Q: What does PBEsol+D3(BJ) give for cubic Na<sub>3</sub>TeF in No. 221 (+1.5% (001) biaxial strain)?
A: The cell volume per atom is 19.5 Å^3/atom.

Q: What does PET-OMat-S (machine-learned potential) give for tetragonal LaCeNi<sub>2</sub>Bi<sub>2</sub> in No. 115?
A: The lowest optical phonon frequency at Γ (imaginary shown as negative) is 56.76 1/cm.

Q: What does r2SCAN meta-GGA give for orthorhombic MgZr<sub>4</sub>N<sub>5</sub> in No. 71?
A: The elastic Debye temperature θ<sub>D</sub> is 734.1 K.

Task: estimate the MACE-MPA-0 (machine-learned potential) result for U2BiN2 in I4/mmm (+2.4% biaxial strain in the (001) plane, other dimensions held).
Answer: strain-induced change in total energy 14.73 meV atom⁻¹ and mean in-plane stress σ<sub>∥</sub> (positive = tensile) 4.898 GPa

Task: estimate the GW (G0W0@r2SCAN) result for triclinic C<sub>6</sub>H<sub>12</sub>Te<sub>2</sub> in No. 2 (at the lattice parameters of C<sub>6</sub>H<sub>12</sub>Se<sub>2</sub>).
Answer: computed smallest valence-to-conduction band gap at the same k-point 2.835 eV

Q: What does optB86b-vdW give for Mg3Al2P4 in C2/c?
A: The computed smallest valence-to-conduction band gap at the same k-point is 1.570 eV.

Q: What does BEEF-vdW give for Ni2CoAl3 in Cmmm (remark: doubtful: it includes the strain energy of another functional's geometry)?
A: The heat of formation is -0.62 eV per atom.

Task: estimate the PET-OMAD-S (machine-learned potential) result for tetragonal Ba<sub>2</sub>MgWO<sub>6</sub> in No. 139.
Answer: cell volume per atom 13.2 Å^3/atom
When Ba2MgWO6 (Fm-3m) is measured, the volume is 13.32 Å³/atom (diffraction).

Q: What does HSE06 hybrid DFT give for monoclinic Sr<sub>2</sub>Cu<sub>2</sub>Cr<sub>2</sub>TeS<sub>5</sub> in No. 6 (remark: doubtful)?
A: The effective mass of electrons is 0.65 m_0.

Q: What does N12-SX give for Cu3AuS2 in R32 (+3% uniaxial strain along [0001])?
A: The computed smallest valence-to-conduction band gap at the same k-point is 2.205 eV.

Task: estimate the SG4 result for trigonal B<sub>4</sub>NP<sub>2</sub>As in No. 156 (under 7.5 GPa).
Answer: cell volume per atom 10.2 Å^3/atom

Q: What does HSE06+BSE give for La3LuSc2O9 in P3m1 (-1% biaxial strain in the (0001) plane)?
A: The index of refraction at 589 nm (excitons included) is 2.186.